{"formula": "MgZnSe₂", "case": "(11-20)-oriented film, ≈8 Å thick, Se → Te substitution at the outermost Se sites", "xc": "HSE06@PBE", "calculated band gap [eV]": 3.3}
{"formula": "L10 NiPt", "sg": "P4/mmm", "xc": "LDA", "calculated band gap [eV]": 0.0, "experimental value": "Pt0.5Ni0.5 (alloy, disordered fcc, Fm-3m): band gap 0 eV (a metal, no gap)"}
{"formula": "antifluorite Li2S", "sg": "Fm-3m", "case": "(110) surface, 4.0 Å film", "xc": "HSE06@PBE", "calculated band gap [eV]": 4.3}
{"formula": "PdTa₂S₄Se₂", "sg": "No. 8", "case": "nanosheet, thickness of 2 layers", "xc": "r2SCAN+rVV10", "calculated band gap [eV]": 0.0}
{"formula": "MgSn₂GeO₄", "sg": "No. 6", "xc": "rVV10", "calculated band gap [eV]": 1.0}
{"formula": "Ni₂GeSi", "case": "(100)-oriented film, ≈9 Å thick, Ge → Sn substitution at the outermost Ge sites", "xc": "PBEsol", "calculated band gap [eV]": 0.0}
{"formula": "CdHgS₂", "sg": "No. 31", "case": "(1 0 0) slab, 4.2 Å thin film", "xc": "RPBE", "calculated band gap [eV]": 2.0}
{"formula": "K2PdAs2", "sg": "Cmcm", "case": "(100) surface, 13.2 Å film", "xc": "HSE06", "calculated band gap [eV]": 1.1}
{"formula": "PbGeS₃", "sg": "No. 14", "case": "nanosheet, 1L", "xc": "rev-vdW-DF2", "calculated band gap [eV]": 2.2, "experimental value": "bulk PbGeS3 (monoclinic, P21/c): band gap 2.4 eV"}
{"formula": "InGaAlAs3", "sg": "P3m1", "case": "(11-20) surface, 4.2 Å film", "xc": "HSE06@PBE", "calculated band gap [eV]": 2.4}
{"formula": "Tl₃Zn", "sg": "No. 44", "xc": "LDA", "calculated band gap [eV]": 0.0}
{"formula": "NaBiS₂", "sg": "No. 166", "xc": "HSE06@PBE", "calculated band gap [eV]": 2.1, "experimental value": "NaBiS2 (alloy, Fm-3m): band gap 1.4 eV (nanostructure, optical absorption)"}